formula & symmetry & case & functional & result & lab value \\
\hline
YCrRh6 intermetallic & P4/mmm, No. 123 & - & MS0 & density of states within about 0.2 eV of the Fermi level 0.658 states/eV per atom & - \\
CsLaS2 (cesium lanthanum sulfide) & R-3m, No. 166 & -0.8% biaxial strain parallel to (11-20) & GGA-PBEsol & lowest optical phonon at the zone centre (negative if imaginary) 57.03 cm⁻¹ & - \\
Mg2Cu3SbO6 & R-3c, No. 167 & - & N12-SX & calculated band gap 2.53 eV & - \\
CoAgAl intermetallic & P3m1, No. 156 & - & GGA-PBEsol & volume 14.2 Å³ per atom & - \\
Hf2Co intermetallic & I4/mcm, No. 140 & - & SCAN & density of states within about 0.2 eV of the Fermi level 0.949 states/eV per atom & - \\
Nb4CrCN4 & I4mm, No. 107 & - & SevenNet-l3i5 (machine-learned potential) & energy of formation -0.72 eV per atom & - \\
YMn3Ga9 intermetallic & C2/m, No. 12 & keeping the YMn3Al9 lattice & GGA-PBEsol & mean distance to the nearest neighbour 2.548 Å; mean distance from the Ga site to its first shell of neighbours 2.799 Å & - \\
BaVAs2O8 & C2/m, No. 12 & +1% biaxial (001) strain at constant perpendicular cell length & GGA-PBEsol & density of states within about 0.4 eV of the Fermi level 0.222 states/eV per atom; spin polarisation near the Fermi level 95.95 %; largest spin moment on one atom 0.747 μB; energy relative to the unstrained cell 1.371 meV/atom; mean in-plane stress, positive in tension 1.729 GPa & - \\
gadolinium zirconate & C2/m, No. 12 & - & M08-SO & largest spin moment on one atom 6.977 μB & - \\
La3CuSnS7 (lanthanum copper tin sulfide) & P63, No. 173 & - & GGA-PBEsol & calculated smallest direct gap 1.755 eV & - \\
FeB-type titanium monoboride & - & +1.2% biaxial strain parallel to (010) & rVV10 & volume 10.9 Å³ per atom & unstrained TiB (Pnma): volume = 10.67 Å³/atom (diffraction) \\
Rh4P4Se3S & R3, No. 146 & - & HLE16 & calculated band gap 0.88 eV & - \\